Calculated properties

Bi2Se3, atomically thin sheet; HSEsol; valence band maximum below the vacuum level: 6.57 eV
Co2HfSi [P4/mmm]; DFT (PBEsol); unit-cell parameter a: 2.786 Å; unit-cell parameter c: 6.492 Å; mass per unit volume: 10.69 g/cm³; average nearest-neighbor distance: 2.467 Å; shortest interatomic distance: 2.371 Å
AlIn2As3 [I-4m2], Hg_Al defect, sublattice concentration 1/5; DFT (PBE); unit-cell parameter a: 4.292 Å; unit-cell parameter c: 18.02 Å; average of the 4 shortest interatomic distances from the doping site: 2.686 Å; relative change in volume per atom: 1.460 %
WCs2Cl6, (110) slab, ca. 7 Å thick; DFT (PBEsol); density of states N(E) averaged over approximately E_F ± 0.2 eV: 1.485 states/eV per atom
CoSc3C4 (100) [Immm], 8.4 Å slab; DFT-LDA; average nearest-neighbor distance: 1.817 Å; slab thickness d between the centres of the outermost atoms: 6.676 Å; shortest interatomic distance: 1.340 Å
Mg2Cd3ZnTe6 [C222]; DFT (PBE); bulk modulus B: 36 GPa
ordered Hf0.5Ti0.5Si (11-20) [R-3m], 3.8 Å slab; DFT (PBEsol); average nearest-neighbor distance: 2.506 Å; slab thickness d between the centres of the outermost atoms: 2.553 Å; shortest interatomic distance: 2.475 Å
Ga2ZnTi [P4/mmm], neutral V_Ti defect, supercell size: 32 atoms, reference: pure elements; DFT (PBEsol) (remark: doubtful: it includes the strain energy of another functional's geometry); formation enthalpy: 2.08 eV
α-quartz BeF2 [P3121]; DFT (PBE); formation energy per atom: -3.21 eV atom⁻¹; vs measured: formation enthalpy -1026.8 kJ/mol (quartz type, 298 K)
Sn4Pd (110) [Ccce], 8.4 Å slab; WC; density of states N(E) averaged over approximately E_F ± 0.2 eV: 0.422 states/eV per atom
orthorhombic PtSi; DFT (PBE); V/N: 15.4 Å^3/atom; vs measured: volume 14.79 Å³/atom (diffraction)
SnGe3 [Fmm2], As substituting for Sn, 1 in 8; DFT (r2SCAN) (remark: doubtful); density of states N(E) averaged over approximately E_F ± 0.4 eV: 0.135 states/eV per atom
Co2NiSi6 [Immm], (100) surface, 3.8 Å film; DFT (PBE); E_vac − E_F: 4.71 eV
Cd3Nb, (111) slab, ca. 12 Å thick; DFT (r2SCAN); E_vac − E_F: 4.10 eV
TaMoCN [P3m1], (11-20) surface, 7.3 Å film; DFT (PBE); E_vac − E_F: 3.86 eV
Al2CO (11-20) [R3m], 9.7 Å slab; DFT (PBE); electron affinity (EA): 4.74 eV
ordered Hf1.5Ti0.5CN [P4mm]; DFT (PBE); lowest zone-center optical phonon frequency (negative if imaginary): 107.3 cm^-1
TaTiN2 [P-3m1], neutral Ti_Ta defect, supercell size: 36 atoms, reference: pure elements; DFT (PBE); formation enthalpy: -1.09 eV
GaN, (110) film, about 8 Å thick, with B for the outermost Ga; WC; theoretical band-gap energy: 1.01 eV
Al2NiCo (100) [P21], 13.7 Å slab; PW91; density of states N(E) averaged over approximately E_F ± 0.2 eV: 0.645 states/eV per atom
ZnO (110) [F-43m], 6.4 Å slab; DFT (r2SCAN); surface energy per unit area: 1.15 J m⁻²
rocksalt CsI (110), 13.5 Å slab; SCAN; valence band maximum below the vacuum level: 5.35 eV; vs measured: CsI (Pm-3m): ionisation energy 6.45 eV (photoelectric threshold)
SiC (10-10) [P63/mmc], 12.4 Å slab; DFT (PBE); density of states N(E) averaged over approximately E_F ± 0.2 eV: 0.356 states/eV per atom
As2Se3, neutral V_Se defect (site 1 of 2) in a sheet, supercell size: 30 atoms; HSEsol; theoretical largest energy gap near the Fermi level: 2.132 eV; theoretical energy separation between the highest filled and lowest empty states: 2.132 eV
IrRhZnGe [F-43m]; PET-OMat-S (machine-learned potential); VRH shear modulus G: 45.70 GPa; Young's modulus (Voigt–Reuss–Hill average): 127.0 GPa; C11: 233.5 GPa; C12: 171.0 GPa; C44: 58.98 GPa; Poisson's ratio (Voigt–Reuss–Hill average): 0.390
MoP [P-6m2], (11-20) surface, 11.2 Å film; DFT (PBEsol); density of states N(E) averaged over approximately E_F ± 0.2 eV: 0.720 states/eV per atom
Y7LaO8H8 [P4mm]; MACE-MPA-0 (machine-learned potential); V/N: 12.9 Å^3/atom
CuAl2 (10-10) [P-3m1], 9.8 Å slab; DFT (PBEsol); average nearest-neighbor distance: 2.471 Å; slab thickness d between the centres of the outermost atoms: 8.424 Å; shortest interatomic distance: 2.441 Å
SnHfS2Se2 [P2/m], neutral Se_i defect, supercell size: 24 atoms, reference: pure elements; DFT-LDA (remark: doubtful: it includes the strain energy of another functional's geometry); formation enthalpy: 0.88 eV
In (001) [I4/mmm], 15.7 Å slab; DFT (r2SCAN); E_vac − E_F: 3.99 eV; vs measured: In (I4/mmm): work function 4.09 eV (polycrystal, photoelectric effect)
orthorhombic MgGeN2 (100), 8.3 Å slab; PW91; theoretical direct band gap: 1.436 eV; vs measured: MgGeN2 (Pna21): band gap 4.28 eV (film, optical transmittance)
Ge (001), 5.7 Å slab, dangling bonds saturated with H; DFT-LDA; E_surf with the bulk solid and H2 molecules as reference states: 0.261 J m⁻²